DFT results

MoSiC2 [P63mc], +1% biaxial strain in the (0001) plane | GGA-PBE | volume 11.9 Å³/atom
Ir4GeSi3 [Pm] | MACE-MPA-0 (machine-learned potential) | volume 14.8 Å³/atom
Si$_2$GeO$_6$ [C222] | SevenNet-0 (machine-learned potential) | volume 14.9 Å³/atom
ZrTiSe$_4$ [P2/m], +0.5% biaxial strain in the (100) plane | DFT-LDA | volume 22.0 Å³/atom [experiment: unstrained ZrTiSe4 (P2/m): volume 23.13 Å³/atom (diffraction)]